First-principles data

Calculations on delafossite YCuO<sub>2</sub> (R-3m, No. 166) with GW (G0W0 from r2SCAN) yield a theoretical lowest direct bandgap of 4.32 eV, a Z factor at the valence band edge of 0.69, a CBM quasiparticle weight Z of 0.80, a theoretical E<sub>g</sub>^SOC of 4.18 eV and a theoretical direct gap E<sub>g</sub>,dir with spin-orbit coupling included of 4.29 eV. Experiment gives YCuO2 (phase not stated) an optical gap of 3.5 eV.
Calculations on ThOTe (P4/nmm, No. 129) (geometry optimized with r2SCAN) with G0W0 from HSE06 (remark: it relaxed far from the starting structure) yield a theoretical lowest direct bandgap of 1.96 eV. In the lab, it shows an optical gap of 1.45 eV (at an unstated temperature, by optical absorption, on a single crystal).
With GW (G0W0 from r2SCAN), we obtain for Cu<sub>2</sub>InGaS<sub>4</sub> (copper indium gallium sulfide) (I-4, No. 82) a theoretical lowest direct bandgap of 1.61 eV, a theoretical E<sub>g</sub>^SOC of 1.60 eV and a theoretical direct gap E<sub>g</sub>,dir with spin-orbit coupling included of 1.60 eV.
With DFT-r2SCAN, we obtain for KNpF<sub>4</sub> (potassium neptunium fluoride) (Cmmm, No. 65) a theoretical lowest direct bandgap of 1.92 eV.
With GW (G0W0 from r2SCAN), we obtain for Cu<sub>2</sub>InAlSe<sub>3</sub>S (P1, No. 1) a theoretical lowest direct bandgap of 1.61 eV, a theoretical E<sub>g</sub>^SOC of 1.59 eV and a theoretical direct gap E<sub>g</sub>,dir with spin-orbit coupling included of 1.59 eV.
Calculations on wurtzite-stannite Cu<sub>2</sub>HgSiSe<sub>4</sub> with GW (G0W0 from r2SCAN) yield a theoretical lowest direct bandgap of 0.91 eV, a theoretical E<sub>g</sub>^SOC of 0.89 eV and a theoretical direct gap E<sub>g</sub>,dir with spin-orbit coupling included of 0.89 eV.
Calculations on CuSCN (Pbca) (on the r2SCAN structure) with G0W0 from PBE yield a theoretical lowest direct bandgap of 3.99 eV. Experiment gives CuSCN (rhombohedral beta-CuSCN, R3m) a smallest direct gap of 3.84 eV (film, UV-vis absorption).
With DFT-r2SCAN, we obtain for Sr6Sn2N (Fm-3m) a theoretical lowest direct bandgap of 0.43 eV and a theoretical E<sub>g</sub>^SOC of 0.34 eV.